DFT results

## CS14 [R-3m], at 0.5 GPa
PET-MAD-S 1.6+D3(BJ) (machine-learned potential) results
mean atomic volume: 24.6 Å^3/atom
measured: CS14 (R-3m) at ambient pressure: volume 25.30 Å³/atom (diffraction)

## GeSi4C2 [R3m], +1% biaxial strain in the (0001) plane
HSE06 results
computed energy gap: 0.00 eV

## alpha-NbO2 [I41/a]
HSE06 results
computed lowest direct bandgap: 1.595 eV
arithmetic mean of the Voigt and Reuss shear moduli: 99.75 GPa
aggregate Young's modulus Y (VRH): 263.2 GPa
elastic stiffness constant C11: 429.5 GPa
elastic stiffness constant C12: 107.8 GPa
elastic stiffness constant C13: 175.9 GPa
measured: shear modulus 97.19 GPa (tetragonal, 296 K, Hill average from single-crystal constants, ultrasonic pulse), C11 433 GPa (low-temperature phase (distorted rutile), single crystal, low temperature), C12 93 GPa (low-temperature phase (distorted rutile), at low temperature), C13 171 GPa (low-temperature phase (distorted rutile), at low temperature)

## Ca4AgSnN2 [Amm2], +2.4% uniaxial strain along [001]
r2SCAN results
unit-cell edge length a: 4.931 Å
unit cell dimension b: 3.532 Å
lattice parameter c: 19.88 Å
theoretical density: 3.979 g/cm^3
mean nearest-neighbor separation: 2.491 Å
smallest first-neighbour distance of calcium: 2.387 Å

## MgZnHg2Te4 [I-42m], +3% biaxial strain in the (001) plane
HSE06 results
out-of-plane strain ε_⊥ for the (001) orientation: -3.954 %

## SrAs4O6Br2 [I4/mmm]
BEEF-vdW results
ΔH_f: -1.15 eV per atom

## FeAg3 [Pm-3m]
TM results
remark: not the ground state
ΔH_f: 0.41 eV per atom

## Ni2AuSn4 [R-3m], at 4 GPa
PET-OMat-S (machine-learned potential) results
mean atomic volume: 19.5 Å^3/atom

## Ti2Rh4Ni2B [I4/mmm], +2% uniaxial strain along [110]
r2SCAN results
computed energy gap: 0.00 eV

## Rb4BeAsP [R3m]
rSCAN results
computed energy gap: 1.13 eV

## Cs2WBr4I2 [I4/mmm]
rSCAN results
remark: doubtful: a missing or small moment may come from starting with too little spin, or none
electronic density of states near the Fermi level (within about 0.2 eV): 1.326 states/eV per atom

## In5GaSb6 [C222], +2% biaxial strain in the (010) plane
rMS-RPBEl results
mean atomic volume: 35.4 Å^3/atom

## Ca2PdH4 [I4/mmm]
DSH results
computed lowest direct bandgap: 1.384 eV

## La2PdAuO6 [R-3]
vdW-DF-C09 results
electronic density of states near the Fermi level (within about 0.2 eV): 0.403 states/eV per atom

## Ga6PAs5 [R3]
PBE0 results
computed lowest direct bandgap: 2.141 eV
median optical excitation energy: 5.351 eV

## Hf2RuAl3 [P63/mmc], +3.6% uniaxial strain along [11-20]
HSE06 results
electronic density of states near the Fermi level (within about 0.4 eV): 0.529 states/eV per atom
energy relative to the unstrained structure: 12.33 meV per atom
longitudinal stress in uniaxial tension (+) or compression (−): 6.761 GPa

## NaAcPb2S4 [Cmme]
r2SCAN results
computed energy gap: 1.61 eV

## CaMgAu2Si2 [P-3m1]
LDA results
electronic density of states near the Fermi level (within about 0.2 eV): 0.339 states/eV per atom

## YC2 [C2/c]
r2SCAN results
ΔH_f: -0.45 eV per atom
measured: YC2 (I4/mmm): formation enthalpy -26 kcal/mol, or -0.376 eV/atom (298.15 K)

## Heusler MnPd2Sn
r2SCAN results
mean atomic volume: 16.4 Å^3/atom
measured: volume 16.25 Å³/atom (diffraction)

## GdSbO4 [P2/c]
PBEsol+U results
magnetic moment per atom: 1.17 μ_B/atom

## Ca2CN2H2 [P-3m1]
PET-OMat-S (machine-learned potential) results
mean atomic volume: 14.1 Å^3/atom

## SrCrO2 [P4/mmm], -1% biaxial strain in the (100) plane
HSE06 results
lattice parameter c: 3.398 Å
theoretical density: 5.290 g/cm^3
mean nearest-neighbor separation: 2.141 Å
smallest first-neighbour distance of chromium: 1.977 Å
distance from chromium to the furthest atom in its first coordination sphere: 2.005 Å
out-of-plane strain ε_⊥ for the (100) orientation: 0.437 %

## ZrPd2Ge3 [I4/mmm], on the lattice of ZrNi2Ge3
BEEF-vdW results
computed energy gap: 0.00 eV